DFT results

Calculations on Ruddlesden–Popper Li$_{2}$SrNb$_{2}$O$_{7}$ (space group Cmcm, #63) with MACE-MPA-0+D3(BJ) (machine-learned potential) yield an atomic volume of 12 Å³ per atom. As measured, it has a volume of 11.74 Å³/atom (diffraction).

Calculations on tetragonal ordered Hf$_{0.5}$Zr$_{0.5}$O$_{2}$ (space group I4$_{1}$/a, #88) with PET-OMAD-S (machine-learned potential) yield an atomic volume of 11 Å³ per atom.